Computed values

Formula	Space group	Case	Theory	Volume [Å³ per atom]	measured
Co3Pt2	C2/m	-	MACE-MPA-0 (machine-learned potential)	13	-
cubic palladium monosilicide	P213	-	GGA-PBEsol	14	PdSi (Pnma): volume 14.51 Å³/atom (diffraction)
monoclinic GaAlSc2Mg2O8	Pm	+0.8% uniaxial strain parallel to [100]	LDA	11	-
cubic tin germanide (SnGe)	F-43m	-0.5% biaxial strain parallel to (110)	LDA	28	-